- monoclinic CsSnCl3 (P21/c): HSE06 calculated lowest direct band-gap energy E_dir 3.276 eV; vs observed: optical gap 3.33 eV (at room temperature, by UV-visible absorption spectroscopy, on a powder)
- rhombohedral BaSrNCl (R3m), (112̄0) surface plane, slab thickness = 7.9 Å: HSE06 IP 2.7 eV
- rhombohedral Ir₃RhCo₄ (R3m), (112̄0) surface plane, slab thickness = 5.3 Å: r2SCAN workfunction 4.8 eV
- cubic Ca₆Si₂NF (Fm3̄m): LDA E_f -1.3 eV atom⁻¹
- hexagonal Nb₄AuAlC₂ (P6̄m2), (112̄0) surface plane, slab thickness = 7.8 Å: r2SCAN workfunction 3.7 eV
- CaPdO3 (P6322): PBEsol+DMFT maximum long-time d-shell magnetic moment in the paramagnetic phase 0.000 μ_B, maximum instantaneous local moment of a d shell 1.108 μ_B
- cubic RbCaH₃ (Pm3̄m): vdW-DF calculated VBM–CBM gap 3.6 eV
- tetragonal Sr₂Cu₃Ga₄Ge (P4̄m2), In incorporated on the Ge sublattice (In(Ge)), substituted fraction x = 1/4: BEEF-vdW (remark: doubtful: it includes the strain energy of another functional's geometry) ΔE_sub 0.1 eV
- tetragonal PdAu₄Ag₄ (I4/mmm), (100) surface plane, slab thickness = 8.6 Å: PBEsol (remark: doubtful) near-Fermi-level density of states (DOS, window half-width ≈ 0.2 eV) 0.363 states/eV per atom
- orthorhombic K₂ZnO₂ (Ibam): PBEsol0 calculated largest gap near EF 4.362 eV, calculated energy gap between occupied and unoccupied states 4.362 eV
- tetragonal MgLa₂Zn (P4/mmm), (110) surface plane, slab thickness = 10.7 Å: r2SCAN γ_surf 0.8 J/m2
- L12 VRh₃, (111) surface plane, slab thickness = 8.7 Å: MVS workfunction 5.0 eV
- triclinic AgSO₄ (P1̄), neutral O monovacancy (V(O)) (site 4 of 4), 36-atom supercell: r2SCAN+D3(BJ) near-Fermi-level density of states (DOS, window half-width ≈ 0.4 eV) 0.280 states/eV per atom
- rhombohedral Fr₃K₂AgP₂ (R3̄m): r2SCAN bulk modulus K 19 GPa
- tetragonal Ga₅As₄Sb (I4̄m2), neutral Sb on the Ga site (Sb(Ga)) (site 2 of 3), 30-atom supercell: DD-r2SCANH+SOC calculated largest gap near EF 0.236 eV, calculated energy gap between occupied and unoccupied states 0.236 eV
- rock-salt SrS (Fm-3m): r2SCAN+D3(BJ)-ATM cell volume per atom 27 Å³/atom; vs observed: volume 27.27 Å³/atom (diffraction)
- WSiC2 (R3m): PET-OMat-S (machine-learned potential) bulk modulus K 216 GPa
- hexagonal Zr₆CoIn₂ (P6̄2m): PET-OMat-S (machine-learned potential) second-order elastic constant C44 49.02 GPa, ν (Hill average) 0.308, polycrystalline longitudinal sound velocity 4.511 km/s, aggregate shear-wave velocity VS 2.377 km/s, Debye temperature from elastic constants 284.4 K
- rhombohedral Ba₂MgAu₆Al (R3̄m): LDA near-Fermi-level density of states (DOS, window half-width ≈ 0.2 eV) 0.418 states/eV per atom
- LaTiAlGe2 (I-4m2): r2SCAN unit-cell parameter a 4.111 Å, unit cell dimension c 12.03 Å, mass density 5.867 g/cc, mean nearest-neighbour distance 2.737 Å, shortest interatomic distance d_min 2.616 Å
- rhombohedral PtNi₃ (R3̄m), (101̄0) surface plane, slab thickness = 5.3 Å: BEEF-vdW (remark: doubtful: it includes the strain energy of another functional's geometry) γ_surf 1.9 J/m2
- ZrPtIn (F-43m), neutral Pt vacancy, 24-atom cell: r2SCAN near-Fermi-level density of states (DOS, window half-width ≈ 0.4 eV) 1.001 states/eV per atom
- tetragonal InAlSb₂ (P4̄m2): DD-RSH-CAM calculated largest gap near EF 0.900 eV, calculated energy gap between occupied and unoccupied states 0.900 eV
- tetragonal CaYSn₂ (P4/mmm), As incorporated on the Sn sublattice (As(Sn)), substituted fraction x = 1/16: WC (remark: doubtful: it includes the strain energy of another functional's geometry) ΔE_sub -0.4 eV